First-principles data

crystal & space group & system & theory & remark & result & measured \\
\hline
AsTe2 & C2/m & -3% uniaxial strain along [100] & HSE06+D3(BJ) & doubtful: the k-points may have missed a band edge, or a crossing of bands & theoretical smallest direct gap 0.765 eV & - \\
NaAgI$_{6}$ & P-1 & +1.5% (001) biaxial strain, out-of-plane dimension fixed & LC-ωPBE & doubtful: it relaxed to a cell whose proportions differ from the given one's by over 8% & theoretical smallest direct gap 5.487 eV; energy relative to the unstrained cell 0.935 meV/atom; mean in-plane stress, positive in tension 0.192 GPa & - \\
RhTeCl & C2/m & - & HSE06+D3 & - & theoretical smallest direct gap 1.790 eV; hole mass (harmonic mean over directions) 1.463 m_e & band gap = 0.7 eV (295 K, transmission EELS excitation onset) \\
CaSn2Te3 & Immm & - & hybrid DFT (HSE06) & - & theoretical smallest direct gap 1.031 eV; hole mass (harmonic mean over directions) 0.138 m_e & - \\
C7H8Se & P21 & - & HSE06+D3(BJ) & - & theoretical smallest direct gap 4.223 eV & - \\
Hf$_{2}$PtS$_{2}$Se$_{4}$ & Cm & ε_[001] = -2%, uniaxial & OFR2 & - & theoretical smallest direct gap 1.047 eV & - \\
stannite Cu$_{2}$ZnGeSe$_{4}$ & I-42m & biaxial ε$_{∥}$ = +2%, (100) plane & hybrid DFT (HSE06) & - & theoretical smallest direct gap 0.781 eV; energy relative to the unstrained cell 4.200 meV/atom; mean in-plane stress, positive in tension 1.512 GPa & unstrained Cu2ZnGeSe4 (I-4): band gap = 1.38 eV (powder, diffuse reflectance) \\
C$_{5}$H$_{5}$Cl$_{3}$Ti & P2$_{1}$/m & P = 1.5 GPa & MVS & - & theoretical smallest direct gap 2.985 eV & - \\
C2N2O6S2 & C2/c & - & r2SCAN+D3(BJ)-ATM & - & theoretical smallest direct gap 4.195 eV & - \\
C$_{3}$H$_{12}$AlN & R3m & lattice parameters set to C$_{3}$H$_{12}$GaN values & M06 & - & theoretical smallest direct gap 7.325 eV & - \\
MgPb$_{3}$Sn$_{2}$Se$_{6}$ & P3m1 & ε_[11-20] = -1%, uniaxial & hybrid DFT (HSE06) & - & theoretical smallest direct gap 0.382 eV & - \\
C$_{6}$H$_{16}$O$_{14}$ & P-1 & -1.5% (001) biaxial strain, out-of-plane dimension fixed & HSE06+D3(BJ) & - & theoretical smallest direct gap 7.094 eV; hole mass (harmonic mean over directions) 1.698 m_e & - \\